Within DFT (LDA), rhombohedral Sc3BIn (R-3m) (remark: doubtful) is found to have a near-Fermi-level density of states (DOS, window half-width ≈ 0.4 eV) of 0.844 states/eV per atom.

Within DFT-PBEsol, the (110) surface of orthorhombic TiVSi4 (F222) (8.1 Å slab) is found to have a near-Fermi-level density of states (DOS, window half-width ≈ 0.2 eV) of 0.650 states/eV per atom.

The (110) surface of zinc blende cadmium sulphide (F-43m) (4.1 Å slab) was studied in WC, where its γ_surf equals 0.41 J m⁻².

Within DFT-PBEsol, Sb replacing W in hexagonal WMoS2Se2 (P-6m2) (site fraction 1/4) is found to have a computed largest spacing between adjacent energy levels near the Fermi level of 0.262 eV and a computed energy separation between the highest filled and lowest empty states of 0.000 eV. In the lab, WMoS2Se2 (alloy, P63/mmc) shows an optical gap of 1.74 eV (nanostructure, UV-Vis absorbance).

Within DFT (LDA), the (100) surface of orthorhombic TaNi3 (Pmmn) (4.3 Å slab) (remark: doubtful: it includes the strain energy of another functional's geometry) is found to have a γ_surf of 2.94 J m⁻².

Li replacing Ni (next to 9 Ni and 3 Pt) in trigonal FePtNi4 (P3m1) (25% Li substitution) was studied in WC, where its near-Fermi-level density of states (DOS, window half-width ≈ 0.4 eV) equals 0.904 states/eV per atom, its near-EF spin polarization equals -46.45 %, its net spin magnetization integrated over the cell equals 4.258 μ_B and its highest spin moment of any atom equals 2.573 μ_B.

Within DFT-PBE, the (001) surface of monoclinic Al4GeO8 (C2/m) (7.6 Å slab) is found to have a computed Eg of 1.79 eV.

Bi replacing Te (site 2 of 3) in trigonal Pt4Te7S (P3) (site fraction 1/21) was studied in PET-MAD-S 1.6 (machine-learned potential) (remark: doubtful: it includes the strain energy of another functional's geometry), where its substitutional energy equals 0.02 eV.

Within DFT-PBEsol, a neutral N antisite on the C site in trigonal Hf2Zr2CN3 (P-3m1) (32-atom simulation cell) is found to have a mean radial displacement of the defect's first coordination shell (positive outward) of 0.001 Å and a maximum atomic displacement in the host lattice of 0.025 Å.

Within DFT (LDA), a 2D sheet of stibnite antimony sulfide (Pnma) (2 ML) is found to have a VBM depth below vacuum of 5.55 eV.

cubic perovskite caesium cadmium chloride was studied in HSE06@PBE, where its computed Eg equals 3.05 eV. As measured, CsCdCl3 (P63/mmc) has an optical gap of 4.75 eV (optical absorption).

The neutral Ti vacancy (next to 6 N) in trigonal Ti3CN2 (P-3m1) (vs. pure elements, 24 atoms/cell) was studied in DFT-PBE (remark: doubtful: it includes the strain energy of another functional's geometry), where its defect formation enthalpy ΔHf equals 3.79 eV.

orthorhombic platinum silicide was studied in DFT (LDA), where its near-Fermi-level density of states (DOS, window half-width ≈ 0.2 eV) equals 0.246 states/eV per atom.

monoclinic Nb3As3IBr2 (Cm) was studied in DFT-PBE, where its formation energy per atom equals -0.34 eV per atom.

monoclinic HfTiSi2 (P2_1/m) was studied in AM05, where its computed Eg equals 0.00 eV.

Within PET-OMat-S (machine-learned potential), orthorhombic MnFe2 (Fmmm) is found to have a compression modulus of 168 GPa.